Computed values

According to r2SCAN meta-GGA, ZrNb2Fe9 intermetallic [R-3m, No. 166] has a volume of 14 Å³/atom.
At the r2SCAN meta-GGA level, FeNi2Cu intermetallic [Pmmm, No. 47] shows a volume of 11 Å³/atom.
According to r2SCAN+U+rVV10, Cr2XeF10 [P-1, No. 2] has a volume of 14 Å³/atom.
According to r2SCAN meta-GGA, CoCrS3 [P21/m] has a volume of 16 Å³/atom.
According to r2SCAN meta-GGA, Fe3Rh2Pt3 intermetallic [Immm, No. 71] has a volume of 14 Å³/atom.
According to r2SCAN meta-GGA, Ti5Mn intermetallic [P4/mmm, No. 123] has a volume of 16 Å³/atom.
According to r2SCAN+rVV10, the yttrium arsenide Y6As5 [C2/m, No. 12] has a volume of 26 Å³/atom.
At the r2SCAN meta-GGA level, CrNiSi [Pnma] shows a volume of 12 Å³/atom.
At the r2SCAN meta-GGA level, the scandium iron iridium boride Sc2FeIr5B2 [P4/mbm, No. 127] shows a volume of 13 Å³/atom. In the lab, it shows a volume of 13.30 Å³/atom (diffraction).
At the r2SCAN meta-GGA level, NaAlSbH [R-3m, No. 166] shows a volume of 22 Å³/atom.
At the r2SCAN+U level, MgMn5Ti(PO4)6 [P1, No. 1] shows a volume of 12 Å³/atom.
At the r2SCAN meta-GGA level, Ba8ZnIn2 intermetallic [C2/m, No. 12] shows a volume of 46 Å³/atom.